BaLaSbO5 (space group P21/c) was studied in r2SCAN, where its net magnetic moment μ equals 0.0 μB/atom.
Within r2SCAN, CuPt6Fe (space group Fm-3m) is found to have a rigidity modulus of 85 GPa and a Young's modulus of 228 GPa.
In the lab, VF2 (P42/mnm) shows a volume of 12.44 Å³/atom (diffraction). Within r2SCAN+rVV10, VF2 (space group P-3m1) is found to have a mean atomic volume of 12 Å^3/atom.
Within r2SCAN, TiY2CaO6 (space group Cmcm) is found to have a mean atomic volume of 13 Å^3/atom.